DFT results

Stillinger-Weber (force field) predicts that ordered CdS₀.₅Se₀.₅ (Pm) has a volume of 26.2 Å³ per atom.
vdW-DF gives Ag3LiS2 (Ibam) (-1.5% uniaxial strain along [100]) a volume of 23.6 Å³ per atom.
PBEsol gives TaWMoP₃ (P6̄) a volume of 14.6 Å³ per atom.
Experiment gives unstrained CuGaO2 (R-3m) a volume of 11.32 Å³/atom (diffraction). r²SCAN+D3(BJ) gives 2H delafossite copper(I) gallium oxide (+1% (0001) biaxial strain) a volume of 10.9 Å³ per atom.
Experimentally, SiC (R3m) has a volume of 10.36 Å³/atom (diffraction). PBEsol predicts that rock-salt carborundum has a volume of 8.3 Å³ per atom.
PBEsol gives PdNi₆Cu₂Sn₃ (P3̄m1) (-1.5% (0001) biaxial strain) a volume of 12.8 Å³ per atom.
PBEsol predicts that ordered Cd₀.₅Zn₀.₅Te (R3m) has a volume of 31.5 Å³ per atom.
SevenNet-l3i5 (machine-learned potential) gives Ti₃InO₆ (R3) a volume of 11.6 Å³ per atom.
PBEsol gives Cs2HgSe (Fm-3m) a volume of 37.8 Å³ per atom.
r2SCAN predicts that Ti2InN (P63/mmc) (-0.75% uniaxial strain along [11-20]) has a volume of 14.3 Å³ per atom.
PET-OMat-S (machine-learned potential) gives ordered Sc₀.₅Ga₀.₅N (R3̄m) (+0.5% (101̄0) biaxial strain) a volume of 10.7 Å³ per atom.
r²SCAN+rVV10 gives WV₃SeTe₇ (Pm) a volume of 24.2 Å³ per atom.
r2SCAN gives SrSc₂SnO₆ (R32) a volume of 12.9 Å³ per atom.
GFN1-xTB (tight binding) gives WMoS4 (P-6m2) (+2.4% biaxial strain in the (0001) plane) (remark: doubtful: it relaxed to a cell whose proportions differ from the given one's by over 8%) a volume of 18.0 Å³ per atom.
PBEsol gives Au3Ag3Sn2 (Pmm2) a volume of 18.3 Å³ per atom.
PBEsol predicts that VW₃ (Cmmm) (-0.5% (001) biaxial strain) has a volume of 15.0 Å³ per atom.
rev-vdW-DF2 gives SnReS₂Se₂ (P3m1) a volume of 22.2 Å³ per atom.
PBEsol gives PtAuZn₂Ge₂ (R3m) a volume of 17.9 Å³ per atom.
RPBE gives Au₄Cu (R3̄m) a volume of 17.7 Å³ per atom.
LDA gives Sc₂LaAlO₆ (R3) a volume of 11.6 Å³ per atom.
SevenNet-l3i5 (machine-learned potential) gives TiSn3S4Se4 (C2/m) (+2% biaxial strain in the (010) plane) a volume of 26.1 Å³ per atom.
PET-MAD-S 1.6 (machine-learned potential) predicts that Y₂InN₃ (Immm) has a volume of 14.0 Å³ per atom.
When PtFe (P4/mmm) is measured, the volume is 13.70 Å³/atom (diffraction). PBEsol gives PtFe (P6̄m2) a volume of 13.5 Å³ per atom.
PBE gives ordered Sn₀.₅Si₀.₅O₂ (P2₁) (under uniaxial strain of -1.5% in the [001] direction) a volume of 18.3 Å³ per atom.